Relaxed structures from a DFT study of Ge on Se's site in Bi2Se3 (R-3m)

They can include metastable forms and reference structures, such as a clean host or a free molecule. Learned potentials proposed many of the starting structures, and made any amorphous part.

A periodic cell (Bi20GeSe29, charge +1, atomic moments summing to 0.7 μB), relaxed in r2SCAN+rVV10 with forces of up to 0.18 eV/Å left:
50
Lattice="-10.3616 3.5894 0 -4.1447 -4.7858 -9.76 -6.217 -5.9823 9.76" pbc="T T T"
Bi -8.328 -2.445 -7.894
Bi -12.459 -2.471 -7.774
Se -14.526 -3.637 -6.283
Se -10.341 -3.628 -6.286
Se -6.168 -3.627 -6.224
Se -12.657 -0.155 -5.976
Ge -14.279 -1.044 -4.266
Se -6.254 -1.168 -3.568
Se -16.574 -4.852 -3.471
Se -12.432 -4.849 -3.535
Se -8.268 -4.832 -3.481
Se -10.304 -1.245 -3.533
Bi -12.449 -2.358 -2.26
Bi -4.104 -2.429 -2.318
Bi -18.679 -6.054 -1.973
Bi -6.328 -6.082 -1.892
Bi -14.52 -6.039 -1.905
Bi -10.393 -5.985 -1.942
Bi -8.235 -2.423 -1.906
Bi -10.356 1.196 -1.92
Se -8.16 -7.141 -0.131
Se -10.382 -3.587 -0.072
Se -6.173 -3.607 -0.06
Se -16.546 -7.198 0.046
Se -12.37 -7.188 0.045
Se -12.418 -0.01 -0.04
Se -8.264 0.019 -0.022
Se -4.124 0.03 0.011
Se -10.318 3.564 -0.011
Se -14.578 -3.663 0.108
Bi -8.239 -4.727 1.845
Bi -2.075 -1.261 1.842
Bi -10.378 -1.228 1.85
Bi -16.41 -4.715 1.935
Bi -14.446 -1.164 1.912
Bi -6.192 -1.228 1.882
Bi -10.408 -8.423 2.033
Bi -12.364 -4.803 1.951
Se -6.164 -5.918 3.442
Se -8.264 -2.396 3.435
Se -14.462 -5.955 3.469
Se -10.3 -5.989 3.47
Se -12.39 -2.366 3.473
Se -4.111 -2.371 3.47
Se -8.203 -7.106 6.2
Se -14.494 -3.637 6.252
Se -10.335 -3.6 6.272
Se -6.205 -3.617 6.268
Bi -12.411 -4.806 7.829
Bi -8.274 -4.789 7.847

A periodic cell (Bi20GeSe29, charge +1, atomic moments summing to 0.6 μB), relaxed in r2SCAN+rVV10 with forces of up to 0.14 eV/Å left:
50
Lattice="-10.3616 3.5894 0 -4.1447 -4.7858 -9.76 -6.217 -5.9823 9.76" pbc="T T T"
Se -14.497 -1.198 -9.725
Bi -12.456 -2.437 -7.767
Bi -8.35 -2.402 -7.838
Se -10.364 -3.596 -6.233
Se -6.293 -3.56 -6.246
Se -14.539 -3.53 -6.169
Se -12.736 -0.159 -5.912
Ge -14.345 -1.433 -4.418
Se -12.455 -4.889 -3.52
Se -10.271 -1.207 -3.51
Se -16.605 -4.798 -3.427
Se -8.323 -4.782 -3.419
Se -6.239 -1.222 -3.437
Bi -12.506 -2.32 -2.376
Bi -4.16 -2.47 -1.997
Bi -18.692 -6.019 -1.912
Bi -14.541 -6.014 -1.876
Bi -10.432 -5.978 -1.896
Bi -6.35 -6.002 -1.865
Bi -10.393 1.201 -1.866
Bi -8.29 -2.394 -1.838
Se -8.173 -7.124 -0.075
Se -16.628 -7.184 0.039
Se -6.202 -3.609 0.049
Se -4.168 -0.111 -0.034
Se -12.433 -0.007 0.041
Se -12.425 -7.181 0.054
Se -14.576 -3.653 0.146
Se -10.336 -3.593 0.111
Se -8.303 0.033 0.078
Bi -16.439 -4.706 1.925
Bi -10.38 -1.291 1.923
Bi -2.115 -1.257 1.875
Bi -12.382 -4.82 1.988
Bi -8.297 -4.773 1.955
Bi -14.48 -1.184 1.997
Bi -6.233 -1.23 1.973
Bi -10.444 -8.44 2.088
Se -14.497 -6.002 3.499
Se -6.158 -5.978 3.527
Se -12.404 -2.405 3.533
Se -8.298 -2.409 3.523
Se -4.134 -2.367 3.533
Se -10.347 -6.012 3.556
Se -8.306 -7.18 6.324
Se -14.535 -3.616 6.299
Se -10.38 -3.598 6.318
Se -6.252 -3.586 6.317
Bi -12.464 -4.785 7.854
Bi -8.313 -4.788 7.878

A periodic cell (Bi20GeSe29), relaxed in r2SCAN+rVV10 with forces of up to 0.15 eV/Å left:
50
Lattice="-10.3616 3.5894 0 -4.1447 -4.7858 -9.76 -6.217 -5.9823 9.76" pbc="T T T"
Se -4.146 -4.779 -9.704
Bi -8.371 -2.393 -7.863
Bi -12.52 -2.424 -7.661
Se -14.576 -3.627 -6.218
Se -10.375 -3.581 -6.226
Se -6.308 -3.534 -6.23
Se -12.855 -0.189 -5.787
Ge -14.427 -1.141 -4.025
Se -12.489 -4.809 -3.49
Se -10.307 -1.197 -3.476
Se -6.268 -1.172 -3.473
Se -16.632 -4.828 -3.439
Se -8.334 -4.764 -3.446
Bi -4.115 -2.451 -2.179
Bi -12.517 -2.254 -2.234
Bi -6.34 -5.999 -1.961
Bi -18.705 -6.006 -1.897
Bi -14.552 -5.996 -1.855
Bi -10.453 -5.924 -1.891
Bi -10.385 1.224 -1.852
Bi -8.286 -2.377 -1.824
Se -8.154 -7.093 -0.114
Se -6.178 -3.592 0.019
Se -16.64 -7.148 0.055
Se -12.415 -7.142 0.075
Se -10.306 -3.606 0.078
Se -12.419 0.033 0.058
Se -4.156 0.038 0.065
Se -8.284 0.053 0.061
Se -14.586 -3.634 0.165
Bi -8.265 -4.723 1.906
Bi -10.383 -1.228 1.931
Bi -6.218 -1.203 1.942
Bi -2.121 -1.233 1.89
Bi -12.367 -4.788 1.99
Bi -16.441 -4.677 1.951
Bi -14.468 -1.152 1.987
Bi -10.45 -8.424 2.141
Se -14.486 -5.931 3.496
Se -6.126 -5.931 3.524
Se -12.396 -2.367 3.535
Se -8.269 -2.383 3.51
Se -4.141 -2.35 3.532
Se -10.328 -5.977 3.55
Se -8.234 -7.097 6.287
Se -14.518 -3.614 6.327
Se -10.368 -3.574 6.34
Se -6.257 -3.566 6.337
Bi -12.445 -4.784 7.894
Bi -8.303 -4.759 7.911

A periodic cell (Bi20GeSe29), relaxed in r2SCAN+rVV10:
50
Lattice="-10.3616 3.5894 0 -4.1447 -4.7858 -9.76 -6.217 -5.9823 9.76" pbc="T T T"
Se -14.495 -1.2 -9.743
Bi -8.359 -2.394 -7.862
Bi -12.515 -2.444 -7.677
Se -14.564 -3.667 -6.255
Se -10.373 -3.596 -6.256
Se -6.297 -3.549 -6.269
Se -12.912 -0.262 -5.791
Ge -14.353 -1.126 -3.868
Se -16.607 -4.858 -3.503
Se -12.443 -4.827 -3.493
Se -8.324 -4.773 -3.527
Se -10.279 -1.209 -3.506
Se -6.243 -1.174 -3.509
Bi -6.228 -5.961 -2.222
Bi -4.088 -2.406 -2.166
Bi -12.429 -2.303 -2.195
Bi -18.676 -5.986 -1.89
Bi -14.526 -6.003 -1.888
Bi -10.381 -5.975 -1.897
Bi -8.241 -2.386 -1.869
Bi -10.354 1.226 -1.891
Se -8.153 -7.12 -0.117
Se -16.618 -7.169 0.02
Se -10.299 -3.623 0.02
Se -6.165 -3.6 -0.026
Se -12.416 0.021 0.01
Se -8.277 0.029 0.022
Se -12.391 -7.165 0.051
Se -14.572 -3.641 0.112
Se -4.141 0.044 0.054
Bi -8.253 -4.762 1.841
Bi -16.451 -4.666 1.868
Bi -10.375 -1.251 1.904
Bi -14.466 -1.158 1.932
Bi -6.211 -1.228 1.888
Bi -2.11 -1.224 1.873
Bi -12.378 -4.793 1.954
Bi -10.419 -8.418 2.088
Se -10.315 -5.98 3.506
Se -14.492 -5.924 3.461
Se -6.14 -5.94 3.465
Se -12.404 -2.379 3.498
Se -8.264 -2.406 3.457
Se -4.135 -2.365 3.492
Se -8.208 -7.103 6.246
Se -14.499 -3.606 6.302
Se -10.354 -3.582 6.304
Se -6.232 -3.594 6.304
Bi -12.43 -4.776 7.86
Bi -8.281 -4.769 7.873

A periodic cell (Bi20GeSe29, charge +4), relaxed in r2SCAN+rVV10 with forces of up to 0.14 eV/Å left:
50
Lattice="-10.3616 3.5894 0 -4.1447 -4.7858 -9.76 -6.217 -5.9823 9.76" pbc="T T T"
Bi -12.371 -2.27 -7.823
Bi -8.302 -2.321 -7.767
Se -14.58 -3.553 -6.354
Se -6.173 -3.637 -6.287
Se -10.331 -3.497 -6.227
Se -12.437 0.035 -6.17
Ge -6.276 -6.107 -4.816
Se -12.371 -4.806 -3.478
Se -6.165 -1.102 -3.477
Se -10.272 -1.218 -3.448
Se -8.2 -4.789 -3.317
Se -16.56 -4.736 -3.336
Bi -10.354 1.213 -1.963
Bi -10.361 -6.07 -1.941
Bi -18.668 -6.026 -1.945
Bi -14.375 -5.987 -1.887
Bi -12.215 -2.469 -1.874
Bi -8.159 -2.28 -1.852
Bi -4.132 -2.224 -1.892
Bi -6.28 -5.995 -1.504
Se -10.397 -3.517 -0.099
Se -4.163 -0.09 -0.145
Se -12.361 -7.184 -0.033
Se -20.643 -7.105 -0.042
Se -8.198 -7.138 0.033
Se -12.407 -0.024 -0.014
Se -16.574 -7.145 0.102
Se -14.456 -3.578 0.139
Se -6.199 -3.548 0.117
Se -8.244 0.006 0.078
Bi -1.978 -1.186 1.603
Bi -10.359 -1.22 1.944
Bi -16.527 -4.779 2.037
Bi -12.361 -4.821 2.025
Bi -14.398 -1.259 1.958
Bi -6.296 -1.077 1.975
Bi -10.34 -8.376 2.061
Bi -8.18 -4.745 2.102
Se -3.941 -2.266 3.438
Se -12.386 -2.428 3.536
Se -14.448 -6.004 3.564
Se -10.307 -5.977 3.573
Se -6.153 -5.929 3.57
Se -8.264 -2.319 3.555
Se -14.519 -3.576 6.223
Se -6.152 -3.611 6.216
Se -8.275 -7.179 6.282
Se -10.336 -3.524 6.266
Bi -12.443 -4.673 7.772
Bi -8.237 -4.721 7.77

A periodic cell (Bi20GeSe29, charge +1, atomic moments summing to 0.6 μB), relaxed in r2SCAN+rVV10:
50
Lattice="-10.3616 3.5894 0 -4.1447 -4.7858 -9.76 -6.217 -5.9823 9.76" pbc="T T T"
Se -14.483 -1.201 -9.755
Bi -8.338 -2.425 -7.876
Bi -12.472 -2.452 -7.761
Se -14.543 -3.597 -6.256
Se -10.354 -3.609 -6.268
Se -6.219 -3.59 -6.237
Se -12.666 -0.132 -5.971
Ge -14.208 -1.044 -4.208
Se -12.444 -4.852 -3.532
Se -16.593 -4.826 -3.454
Se -8.291 -4.81 -3.455
Se -10.299 -1.229 -3.519
Se -6.269 -1.162 -3.537
Bi -12.454 -2.364 -2.276
Bi -4.134 -2.422 -2.271
Bi -18.697 -6.039 -1.955
Bi -6.348 -6.058 -1.862
Bi -14.547 -6.022 -1.888
Bi -10.414 -5.971 -1.923
Bi -8.257 -2.412 -1.877
Bi -10.38 1.208 -1.892
Se -8.178 -7.125 -0.106
Se -16.576 -7.176 0.04
Se -10.373 -3.576 -0.018
Se -6.184 -3.594 -0.033
Se -12.434 0.007 -0.008
Se -8.286 0.038 0.009
Se -4.145 0.028 0.015
Se -12.393 -7.17 0.062
Se -14.589 -3.647 0.125
Bi -16.423 -4.701 1.948
Bi -8.261 -4.717 1.882
Bi -14.464 -1.15 1.938
Bi -10.395 -1.213 1.881
Bi -6.21 -1.213 1.909
Bi -2.098 -1.245 1.852
Bi -10.437 -8.409 2.047
Bi -12.376 -4.784 1.971
Se -10.319 -5.975 3.496
Se -14.476 -5.949 3.484
Se -6.173 -5.918 3.47
Se -12.409 -2.354 3.5
Se -8.281 -2.378 3.465
Se -4.128 -2.355 3.491
Se -8.236 -7.1 6.233
Se -14.519 -3.624 6.272
Se -10.36 -3.585 6.289
Se -6.23 -3.595 6.287
Bi -12.434 -4.786 7.848
Bi -8.3 -4.772 7.866

A periodic cell (Bi20GeSe29, charge +1, atomic moments summing to 0.7 μB), relaxed in r2SCAN+rVV10 with forces of up to 0.16 eV/Å left:
50
Lattice="-10.3616 3.5894 0 -4.1447 -4.7858 -9.76 -6.217 -5.9823 9.76" pbc="T T T"
Bi -8.344 -2.409 -7.887
Bi -12.464 -2.422 -7.759
Se -10.35 -3.595 -6.264
Se -6.269 -3.552 -6.275
Se -14.544 -3.51 -6.195
Se -12.697 -0.133 -5.934
Ge -14.245 -1.248 -4.292
Se -12.434 -4.871 -3.544
Se -16.592 -4.802 -3.461
Se -10.254 -1.206 -3.53
Se -6.244 -1.185 -3.499
Se -8.304 -4.774 -3.445
Bi -12.45 -2.342 -2.352
Bi -4.156 -2.48 -2.193
Bi -18.683 -6.012 -1.949
Bi -14.541 -6.005 -1.898
Bi -10.413 -5.969 -1.916
Bi -6.355 -6.018 -1.879
Bi -8.263 -2.383 -1.857
Bi -10.38 1.216 -1.89
Se -8.162 -7.114 -0.1
Se -20.699 -7.169 0.008
Se -16.604 -7.171 0.013
Se -12.399 -7.167 0.045
Se -6.17 -3.595 -0.017
Se -12.427 0.008 0.007
Se -4.152 -0.044 -0.034
Se -8.293 0.055 0.041
Se -14.563 -3.638 0.118
Se -10.325 -3.563 0.062
Bi -2.108 -1.237 1.846
Bi -16.409 -4.687 1.909
Bi -8.269 -4.733 1.907
Bi -10.385 -1.224 1.9
Bi -6.218 -1.209 1.924
Bi -12.365 -4.791 1.967
Bi -14.464 -1.155 1.959
Bi -10.431 -8.415 2.061
Se -14.474 -5.978 3.467
Se -10.318 -5.98 3.515
Se -6.15 -5.95 3.489
Se -12.398 -2.371 3.505
Se -8.283 -2.38 3.479
Se -4.129 -2.347 3.501
Se -8.272 -7.137 6.268
Se -14.521 -3.609 6.275
Se -10.366 -3.583 6.293
Se -6.238 -3.575 6.294
Bi -12.439 -4.771 7.846
Bi -8.309 -4.774 7.864

A periodic cell (Bi20GeSe29, charge +1, atomic moments summing to 1.9 μB), relaxed in r2SCAN+rVV10 with forces of up to 0.16 eV/Å left:
50
Lattice="-10.3616 3.5894 0 -4.1447 -4.7858 -9.76 -6.217 -5.9823 9.76" pbc="T T T"
Se -14.502 -1.2 -9.738
Bi -12.436 -2.414 -7.794
Bi -8.318 -2.403 -7.831
Se -10.356 -3.603 -6.277
Se -6.129 -3.627 -6.195
Se -14.515 -3.46 -6.133
Se -12.552 -0.069 -6.11
Ge -14.424 -1.18 -4.459
Se -16.592 -4.838 -3.47
Se -12.417 -4.822 -3.472
Se -8.306 -4.797 -3.48
Se -10.336 -1.216 -3.488
Se -6.234 -1.19 -3.497
Bi -12.488 -2.325 -2.156
Bi -6.17 -5.97 -2.07
Bi -4.136 -2.416 -2.087
Bi -18.675 -5.989 -1.909
Bi -14.508 -5.991 -1.909
Bi -10.342 -5.982 -1.898
Bi -8.262 -2.4 -1.887
Bi -10.375 1.206 -1.903
Se -4.134 -0.08 -0.052
Se -12.424 -7.193 0.039
Se -8.231 -7.17 -0.016
Se -6.204 -3.598 -0.027
Se -10.42 -3.493 0.01
Se -12.444 -0.006 -0.008
Se -8.305 0.012 0.02
Se -16.545 -7.217 0.073
Se -14.573 -3.623 0.061
Bi -10.331 -8.357 1.947
Bi -12.425 -4.795 1.943
Bi -8.284 -4.765 1.894
Bi -16.503 -4.712 1.904
Bi -14.493 -1.176 1.926
Bi -10.382 -1.232 1.923
Bi -6.216 -1.227 1.906
Bi -2.076 -1.212 1.919
Se -14.505 -5.992 3.479
Se -10.344 -5.96 3.488
Se -6.213 -5.943 3.477
Se -12.434 -2.389 3.492
Se -8.294 -2.391 3.472
Se -4.145 -2.379 3.489
Se -8.281 -7.144 6.269
Se -14.517 -3.599 6.291
Se -10.365 -3.589 6.29
Se -6.203 -3.577 6.302
Bi -12.439 -4.786 7.837
Bi -8.298 -4.77 7.858

A periodic cell (Bi20GeSe29, charge -1, atomic moments summing to 0.7 μB), relaxed in r2SCAN+rVV10 with forces of up to 0.18 eV/Å left:
50
Lattice="-10.3616 3.5894 0 -4.1447 -4.7858 -9.76 -6.217 -5.9823 9.76" pbc="T T T"
Bi -12.445 -2.407 -7.773
Bi -8.292 -2.435 -7.819
Se -10.371 -3.599 -6.266
Se -6.225 -3.599 -6.253
Se -14.521 -3.588 -6.248
Se -12.515 -0.056 -6.163
Ge -14.432 -1.186 -3.872
Se -16.588 -4.838 -3.502
Se -12.425 -4.845 -3.485
Se -8.329 -4.781 -3.527
Se -10.313 -1.203 -3.518
Se -6.253 -1.187 -3.524
Bi -6.127 -5.904 -2.236
Bi -4.126 -2.464 -2.172
Bi -12.476 -2.323 -2.181
Bi -18.647 -5.97 -1.88
Bi -14.512 -5.965 -1.884
Bi -10.345 -5.977 -1.881
Bi -8.271 -2.397 -1.901
Bi -10.371 1.207 -1.91
Se -16.586 -7.185 0.025
Se -12.43 -7.169 0.024
Se -8.295 -7.209 0.039
Se -10.325 -3.599 0.022
Se -6.208 -3.594 -0.018
Se -12.424 0.004 -0.002
Se -8.295 -0.004 -0.009
Se -4.137 0.044 0.048
Se -10.362 3.577 0.007
Se -14.552 -3.619 0.055
Bi -12.449 -4.772 1.904
Bi -8.292 -4.769 1.867
Bi -16.549 -4.745 1.945
Bi -14.507 -1.202 1.894
Bi -10.382 -1.21 1.907
Bi -6.21 -1.233 1.884
Bi -2.092 -1.208 1.908
Bi -10.337 -8.352 1.962
Se -10.35 -5.963 3.486
Se -6.183 -5.953 3.481
Se -14.491 -5.946 3.479
Se -12.434 -2.371 3.476
Se -8.28 -2.391 3.463
Se -4.153 -2.391 3.476
Se -8.243 -7.138 6.238
Se -14.496 -3.593 6.31
Se -10.364 -3.581 6.303
Se -6.219 -3.596 6.316
Bi -12.426 -4.794 7.851
Bi -8.297 -4.782 7.86

A periodic cell (Bi38GeSe56, charge -1, atomic moments summing to 0.6 μB), relaxed in r2SCAN+rVV10:
95
Lattice="-4.1447 9.5717 -9.76 -14.5063 3.5894 0 -4.1447 11.9646 9.76" pbc="T T T"
Bi -16.579 11.95 -7.84
Bi -12.467 11.961 -7.833
Bi -8.301 11.95 -7.832
Se -4.154 7.188 -6.28
Se -6.2 10.744 -6.28
Se -14.517 10.762 -6.302
Se -10.373 10.76 -6.303
Se -16.618 14.327 -6.27
Se -12.419 14.357 -6.307
Se -8.293 14.356 -6.327
Ge -4.142 9.571 -3.793
Se -6.24 5.934 -3.519
Se -10.365 5.971 -3.47
Se -16.57 9.527 -3.525
Se -12.435 9.562 -3.474
Se -8.339 9.58 -3.522
Se -14.481 13.166 -3.53
Se -10.372 13.159 -3.47
Se -6.255 13.188 -3.532
Se -8.285 16.749 -3.48
Se -16.549 16.778 -3.53
Se -12.438 16.757 -3.479
Bi -6.147 8.416 -2.198
Bi -16.643 12.002 -2.173
Bi -18.647 15.48 -2.182
Bi -12.432 4.785 -1.919
Bi -8.289 4.784 -1.915
Bi -4.136 4.801 -1.927
Bi -14.503 8.387 -1.921
Bi -10.357 8.366 -1.923
Bi -12.448 11.96 -1.931
Bi -8.279 11.966 -1.932
Bi -14.515 15.546 -1.94
Bi -6.203 15.549 -1.932
Bi -10.36 15.56 -1.94
Bi -16.588 19.139 -1.931
Bi -12.423 19.148 -1.935
Bi -8.286 19.137 -1.926
Se -10.373 3.575 -0.003
Se -6.206 3.571 -0.008
Se -2.085 3.576 -0.017
Se -8.331 7.143 0.013
Se -12.44 7.164 -0.007
Se -4.151 7.155 -0.019
Se -14.483 10.743 0.003
Se -10.361 10.766 -0.026
Se -6.234 10.767 -0.029
Se -16.573 14.358 -0.031
Se -12.438 14.357 -0.024
Se -8.296 14.365 -0.022
Se -14.504 17.938 -0.026
Se -10.363 17.944 -0.007
Se -18.653 17.976 -0.005
Se -20.732 21.53 -0.008
Se -16.579 21.534 -0.009
Se -12.431 21.53 -0.006
Se -8.3 21.523 -0.008
Bi -4.16 9.554 1.846
Bi -14.504 5.976 1.922
Bi -10.338 6.004 1.923
Bi -6.21 5.998 1.87
Bi -16.599 9.584 1.865
Bi -12.472 9.572 1.899
Bi -8.285 9.556 1.872
Bi -14.543 13.138 1.858
Bi -10.379 13.133 1.916
Bi -6.216 13.127 1.853
Bi -16.612 16.715 1.857
Bi -12.451 16.731 1.907
Bi -8.293 16.73 1.924
Bi -18.661 20.282 1.889
Bi -14.529 20.325 1.911
Bi -10.371 20.326 1.911
Se -6.204 8.378 3.429
Se -8.279 11.95 3.425
Se -16.598 11.965 3.426
Se -12.441 11.961 3.449
Se -18.663 15.526 3.419
Se -14.527 15.533 3.421
Se -6.229 15.53 3.444
Se -16.576 19.122 3.445
Se -14.516 8.364 3.451
Se -10.346 8.377 3.452
Se -10.367 15.533 3.452
Se -12.447 19.126 3.451
Se -14.507 10.771 6.275
Se -10.364 10.757 6.285
Se -6.21 10.764 6.274
Se -16.579 14.353 6.291
Se -12.432 14.353 6.296
Se -8.291 14.357 6.289
Se -18.65 17.946 6.294
Bi -10.349 13.147 7.832
Bi -14.5 13.16 7.838
Bi -6.213 13.156 7.829

A periodic cell (Bi38GeSe56, charge +3, atomic moments summing to 0.7 μB), relaxed in r2SCAN+rVV10:
95
Lattice="-4.1447 9.5717 -9.76 -14.5063 3.5894 0 -4.1447 11.9646 9.76" pbc="T T T"
Bi -16.542 11.937 -7.972
Bi -8.417 12.009 -7.908
Bi -12.455 11.946 -7.805
Se -4.144 7.317 -6.257
Se -14.538 10.708 -6.303
Se -10.371 10.766 -6.29
Se -8.297 14.34 -6.258
Se -12.478 14.366 -6.288
Se -6.083 10.685 -6.25
Se -16.651 14.291 -6.235
Ge -4.148 9.559 -5.072
Se -10.33 5.991 -3.473
Se -12.419 9.573 -3.468
Se -10.345 13.159 -3.457
Se -12.442 16.746 -3.461
Se -8.3 16.746 -3.482
Se -6.197 6.021 -3.415
Se -16.58 9.594 -3.439
Se -8.242 9.581 -3.418
Se -14.52 13.132 -3.413
Se -6.197 13.16 -3.425
Se -16.599 16.758 -3.418
Bi -8.298 4.804 -1.987
Bi -14.493 8.363 -1.953
Bi -6.216 15.576 -1.97
Bi -8.283 19.154 -1.954
Bi -4.122 4.802 -1.914
Bi -10.358 8.409 -1.94
Bi -6.113 8.423 -1.863
Bi -8.267 11.932 -1.91
Bi -12.395 11.981 -1.906
Bi -10.366 15.548 -1.941
Bi -14.493 15.555 -1.89
Bi -12.428 19.138 -1.927
Bi -16.541 19.17 -1.906
Bi -16.517 11.942 -1.817
Bi -18.625 15.638 -1.82
Se -14.628 10.826 -0.088
Se -18.653 17.803 -0.082
Se -10.365 3.594 0.021
Se -2.059 3.58 0.037
Se -12.442 7.185 0.001
Se -8.264 7.187 0.014
Se -4.172 7.173 0.046
Se -10.357 10.762 0.008
Se -6.228 10.755 0.039
Se -16.578 14.348 0.03
Se -12.433 14.344 0.008
Se -14.508 17.945 0.009
Se -10.349 17.944 0.022
Se -20.729 21.537 0.014
Se -16.59 21.537 0.011
Se -12.429 21.549 0.027
Se -6.181 3.571 0.092
Se -8.28 14.402 0.076
Bi -14.498 6.038 1.808
Bi -10.229 6.048 1.797
Bi -10.436 20.294 1.808
Bi -10.409 13.132 1.945
Bi -8.31 16.599 1.854
Bi -12.45 16.737 1.926
Bi -14.54 20.323 1.932
Bi -6.199 6.009 2.012
Bi -16.61 9.563 1.969
Bi -12.424 9.562 1.964
Bi -8.27 9.619 1.97
Bi -4.141 9.565 1.983
Bi -6.218 13.115 2.001
Bi -14.526 13.174 1.961
Bi -16.561 16.72 1.963
Bi -18.657 20.335 1.954
Se -12.424 19.146 3.449
Se -14.51 8.363 3.455
Se -10.394 8.373 3.454
Se -6.218 8.402 3.529
Se -16.571 11.958 3.505
Se -12.456 11.952 3.498
Se -8.306 11.97 3.521
Se -18.627 15.546 3.518
Se -14.495 15.548 3.504
Se -10.362 15.535 3.461
Se -6.22 15.527 3.47
Se -16.587 19.128 3.486
Se -14.494 10.773 6.293
Se -10.355 10.776 6.29
Se -6.226 10.776 6.29
Se -16.569 14.356 6.284
Se -12.42 14.361 6.298
Se -8.297 14.376 6.305
Se -18.65 17.943 6.272
Bi -14.502 13.147 7.839
Bi -10.356 13.161 7.83
Bi -6.212 13.171 7.819
Bi -16.585 16.74 7.815
Se -18.634 15.556 9.747

A periodic cell (Bi38GeSe56, charge -2), relaxed in r2SCAN+rVV10:
95
Lattice="-4.1447 9.5717 -9.76 -14.5063 3.5894 0 -4.1447 11.9646 9.76" pbc="T T T"
Bi -16.565 11.972 -7.811
Bi -12.461 11.971 -7.821
Bi -8.298 11.969 -7.829
Se -4.161 7.168 -6.259
Se -14.513 10.79 -6.268
Se -10.379 10.772 -6.28
Se -6.237 10.764 -6.262
Se -16.6 14.354 -6.262
Se -12.421 14.362 -6.286
Se -8.303 14.369 -6.306
Ge -4.16 9.569 -3.93
Se -10.365 5.984 -3.489
Se -6.215 5.951 -3.537
Se -16.592 9.544 -3.54
Se -12.44 9.574 -3.488
Se -8.319 9.589 -3.535
Se -14.497 13.188 -3.546
Se -10.384 13.16 -3.485
Se -6.258 13.162 -3.541
Se -8.279 16.743 -3.487
Se -16.551 16.75 -3.548
Se -12.424 16.755 -3.497
Bi -6.082 8.459 -2.165
Bi -16.733 12.048 -2.175
Bi -18.662 15.385 -2.174
Bi -4.146 4.802 -1.954
Bi -14.53 15.543 -1.963
Bi -12.431 4.799 -1.924
Bi -8.265 4.814 -1.93
Bi -14.525 8.407 -1.934
Bi -10.335 8.385 -1.931
Bi -12.48 11.97 -1.943
Bi -8.286 11.958 -1.948
Bi -6.206 15.52 -1.938
Bi -10.366 15.553 -1.942
Bi -16.596 19.107 -1.947
Bi -12.433 19.141 -1.941
Bi -8.282 19.14 -1.926
Se -10.382 3.577 -0.008
Se -6.225 3.583 -0.024
Se -2.083 3.581 -0.014
Se -12.452 7.169 -0.002
Se -8.336 7.155 0.017
Se -4.143 7.16 -0.011
Se -14.471 10.74 0.032
Se -10.371 10.764 -0.013
Se -6.231 10.772 -0.016
Se -8.295 14.349 -0.017
Se -16.562 14.369 -0.007
Se -12.435 14.362 -0.012
Se -14.504 17.949 -0.011
Se -10.368 17.949 -0.005
Se -18.653 17.993 0.03
Se -20.733 21.535 -0.004
Se -16.584 21.533 -0.008
Se -12.436 21.532 -0.007
Se -8.305 21.529 -0.004
Bi -14.492 5.986 1.945
Bi -10.332 6.022 1.918
Bi -6.22 5.999 1.869
Bi -16.598 9.586 1.874
Bi -12.472 9.583 1.913
Bi -8.292 9.559 1.882
Bi -4.162 9.563 1.861
Bi -14.541 13.148 1.871
Bi -10.376 13.139 1.931
Bi -6.217 13.127 1.869
Bi -16.605 16.722 1.872
Bi -12.453 16.735 1.925
Bi -8.286 16.74 1.934
Bi -18.662 20.286 1.9
Bi -14.532 20.333 1.93
Bi -10.366 20.336 1.936
Se -6.204 8.375 3.449
Se -16.598 11.966 3.449
Se -14.524 8.369 3.485
Se -10.337 8.377 3.481
Se -12.441 11.968 3.481
Se -8.286 11.953 3.461
Se -18.658 15.535 3.451
Se -14.525 15.542 3.458
Se -10.374 15.538 3.478
Se -6.231 15.532 3.474
Se -16.583 19.136 3.48
Se -12.452 19.135 3.482
Se -14.508 10.759 6.263
Se -10.371 10.756 6.268
Se -6.21 10.765 6.266
Se -8.294 14.344 6.267
Se -16.578 14.359 6.273
Se -12.44 14.36 6.277
Se -18.652 17.957 6.275
Bi -14.503 13.163 7.836
Bi -10.366 13.153 7.824
Bi -6.216 13.163 7.825
